We ran LAK on BaCaO6Zr2 (space group No. 123) and found that its electron band mass is 0.55 m_e. When Ag2Au3In3Pd4 (space group No. 164) is calculated with DFT (LDA), the electronic DOS in a window of about ±0.4 eV centered on the Fermi energy is 0.339 states/eV per atom. We ran GFN1-xTB (tight binding) on rock-salt CTi (space group No. 225) (+0.75% (001) biaxial strain) (remark: without LO-TO splitting) and found that its highest-frequency Γ mode without LO–TO splitting is 397 cm^-1. We ran DFT-PBE on Ba2Se6TiZr (space group No. 25) (at p = 6 GPa) and found that its first-shell Zr bond distance (max.) is 2.603 angstrom and its volumetric strain is -8.625 %. When NaLuO2 (space group I41/amd) (+2.25% biaxial strain in the (001) plane, other dimensions held) is calculated with DFT-PBE, the lowest ω_opt(Γ) (< 0 if imaginary) is 90.58 cm^-1, the average high-frequency dielectric constant is 3.651, the long-wavelength refractive index n∞ averaged over polarisation directions is 1.911 and the birefringence (ne − no) is 0.016. When Co9MoTa2 (space group No. 160) is calculated with DFT (LDA), the computed energy gap is 0.0 eV. We ran PET-MAD-S 1.6 (machine-learned potential) on GeO4Si (space group No. 4) (biaxially strained by +1.5% in the (001) plane, cell otherwise fixed) and found that its strain energy is 1.064 meV/atom and its mean biaxial stress (tension positive) is 0.766 GPa. When ferroelectric LiNbO3 (space group R3c) is calculated with GW (G0W0@PBE), the computed energy gap is 5.0 eV. In experiments on it, the optical gap is 3.81 eV (optical absorption).